Within r²SCAN, La5Sb3 (P63/mcm) is found to have a volume of 33 Å³ per atom.
Within PBE+D3, BiLu2Sb (R-3m) is found to have a calculated band gap of 0.0 eV.
Within GGA-PBEsol, O7P2Pb2 (P21/c) is found to have a lattice constant a of 5.119 Å, a lattice constant b of 10.16 Å, a lattice constant c of 7.139 Å, a density of 5.717 g/cm³, a mean distance to the nearest neighbour of 1.661 Å and a β of the conventional cell of 113.1 °. Experiment gives O7P2Pb2 (P-1) a density of 6.52 g/cm³.
O3PbSn (Pm-3m) (on the lattice of PbTiO3) was studied in MACE-MPA-0 (machine-learned potential), where its longitudinal speed of sound in a polycrystal equals 6.255 km/s, its transverse speed of sound in a polycrystal equals 3.271 km/s and its elastic Debye temperature equals 468.7 K.
Within PET-OMat-S+D3(BJ) (machine-learned potential), WS2 (P63/mmc) (+1% biaxial strain in the (0001) plane) is found to have a lowest optical phonon at the zone centre (negative if imaginary) of 22.94 cm⁻¹.
Within PW91, L10 FeNi (P4/mmm) (+2% biaxial strain in the (001) plane, other dimensions held) is found to have a density of states within about 0.2 eV of the Fermi level of 0.636 states/eV per atom, a mean Fermi velocity of 4.630 10⁵ m/s, a spin polarisation near the Fermi level of -44.92 % and a largest spin moment on one atom of 2.660 μB. When unstrained Fe0.5Ni0.5 (alloy, Fm-3m) is measured, the ordered moment is 2.54 μB (single crystal, for Fe, 300 K, disordered, neutron scattering).
Ge2ZrTiO8 (P2) (+1.5% biaxial strain in the (001) plane, other dimensions held) was studied in r²SCAN, where its mean electron effective mass equals 1.92 electron masses.
Ni5AuSn2 (Amm2) (at 5 GPa) was studied in GGA-PBE, where its density of states within about 0.2 eV of the Fermi level equals 0.564 states/eV per atom.
Within GGA-PBEsol, Cu3GaLiNi3 (Amm2) (on the lattice of LiNi3Cu3Sn) is found to have a density of states within about 0.2 eV of the Fermi level of 0.582 states/eV per atom.
Within GGA-PBE, rock-salt HfN is found to have a volume of 12 Å³ per atom. In the lab, HfN (Fm-3m) shows a volume of 11.53 Å³/atom (diffraction).
Within DFT-LDA, AsB2N (P3m1) is found to have a volume of 9 Å³ per atom.
CdCu2S4Sn (C2) was studied in PBE+D3(BJ), where its density of states within about 0.4 eV of the Fermi level equals 0.418 states/eV per atom.
NaRu3Si2 (P6/mmm) was studied in SCAN, where its net magnetic moment equals 0.4 μB per atom.
Within r2SCAN+rVV10, CePbAl2O6 (R32) is found to have a calculated band gap of 0.5 eV.
Within GGA-PBE, Li2PdSb (F-43m) is found to have a density of states within about 0.2 eV of the Fermi level of 0.309 states/eV per atom and a mean Fermi velocity of 8.151 10⁵ m/s.
defect chalcopyrite CdGa2Se4 (I-4) was studied in PET-OMat-S (machine-learned potential) (remark: without LO-TO splitting), where its highest zone-center phonon frequency equals 238 cm⁻¹. When it is measured, the highest zone-centre phonon is 257 cm⁻¹ (single crystal, room-temperature Raman).